When Ca₃SnI₈ (space group P3m1) (+0.5% biaxial strain in the (0001) plane) is calculated with rev-vdW-DF2, the CBM effective mass is 0.41 m₀.
We ran PBEsol on wurtzite ZnSe (space group P63mc) (+3% biaxial strain in the (0001) plane, other dimensions held) (remark: without LO-TO splitting) and found that its maximum zone-center phonon frequency (no LO-TO splitting) is 201 cm-1. Measurements on unstrained ZnSe (zinc blende, F-43m) find a highest zone-centre phonon of 205 cm⁻¹ (powder, 300 K, Raman scattering).
When ferroelectric LiNbO₃ (space group R3c) (+2.4% biaxial strain in the (11-20) plane) is calculated with revPBE, the average volume per atom is 11.6 Å³ per atom. In experiments on unstrained LiNbO3 (R3c), the volume is 10.62 Å³/atom (293 K, diffraction).
We ran GW (G0W0 from PBE) on rock-salt BaO (space group Fm-3m) and found that its calculated E_gap is 3.24 eV. In experiments on it, the band gap is 3.95 eV.
When NiAs-type CrTe (space group P63/mmc) (-1% uniaxial strain along [11-20]) is calculated with optB88-vdW, the total magnetic moment per atom is 1.96 μB per atom. When unstrained CrTe (P63/mmc) is measured, the saturation moment per atom is 1.25 μB (0 K).
When La₂NiCdSb₄ (space group P4̄m2) is calculated with PET-OMat-S (machine-learned potential), the formation energy from the elements is -0.67 eV per atom.
We ran WC on KNaPbN₂ (space group P4̄m2) (+0.75% uniaxial strain along [110]) (remark: doubtful) and found that its N(E) within ~0.2 eV of EF is 0.171 states/eV per atom.
When an isolated sheet of Bi₂S₃ (+1% biaxial strain in its plane) is calculated with WC, the CBM effective mass is 0.15 m₀.
When skutterudite RhSb₃ (+2.4% biaxial strain in the (001) plane) is calculated with MACE-MPA-0 (machine-learned potential), the E_strain is 18.23 meV per atom and the mean biaxial stress (tension positive) is 4.469 GPa.
When BaPbNb₂O₆ (space group P4/mmm) is calculated with PBEsol (remark: without LO-TO splitting), the maximum zone-center phonon frequency (no LO-TO splitting) is 581 cm-1.
We ran r2SCAN on AuCuSnBi (space group P3m1) and found that its N(E) within ~0.2 eV of EF is 0.424 states/eV per atom.
When Pb₂SSe (space group R3m) is calculated with PBE, the formation energy from the elements is -0.37 eV per atom.